{"formula": "MoAs2P6", "sg": "C2/m", "xc": "DFT (r2SCAN)", "magnetic moment per atom [Bohr magnetons per atom]": 0.0}
{"formula": "Cs4RaNp3O12", "sg": "Amm2", "xc": "r2SCAN+rVV10", "density [g cm⁻³]": 7.15, "energy above the convex hull of competing phases [meV per atom]": 39, "E_coh per atom [eV per atom]": 5.55}
{"formula": "NiAs-type MnTe", "xc": "HSE06+D3", "maximum local magnetic moment [μB]": 4.45, "saturation magnetization [T]": 0.00, "energy by which FM order is favored over the best competing order [meV per magnetic atom]": -139, "experiment": "ordered moment = 5 μB (NiAs type, for Mn)"}
{"formula": "ReMn", "sg": "Fd-3m", "xc": "DFT (r2SCAN)", "formation energy per atom [eV per atom]": 0.0}
{"formula": "Ba5(BO3)3Br", "sg": "C2221", "xc": "an optimally tuned hybrid (PBE-based)", "tuned amount of Fock exchange in the short range [%]": 31.2, "Wannier function spread (tuning orbital) [Å²]": 2.62}
{"formula": "NiV2Te2O10", "sg": "P-1", "xc": "r2SCAN+U", "maximum local magnetic moment [μB]": 1.69, "saturation magnetization [T]": 0.00, "energy by which FM order is favored over the best competing order [meV per magnetic atom]": -3}
{"formula": "CsCu2I3", "sg": "Cmcm", "xc": "hybrid DFT (HSE06)", "computed bandgap [eV]": 3.2}
{"formula": "SmOI", "sg": "P4/nmm", "xc": "DFT-PBE", "remark": "4f levels left out", "computed bandgap [eV]": 3.6}
{"formula": "LaTh2PS4", "sg": "Pnma", "xc": "r2SCAN+rVV10", "magnetic moment per atom [Bohr magnetons per atom]": 0.0}
{"formula": "Tl2Hg3S4", "sg": "C2/c", "xc": "hybrid DFT (HSE06)", "computed bandgap [eV]": 2.5, "experiment": "optical gap = 2.05 eV (at an unstated temperature)"}
{"formula": "CsGaCl4", "sg": "Ccce", "xc": "DFT-PBE", "magnetic moment per atom [Bohr magnetons per atom]": 0.0}
{"formula": "LiTi3Ga4", "sg": "P-4m2", "xc": "DFT (r2SCAN)", "volume per atom [Å3/atom]": 16}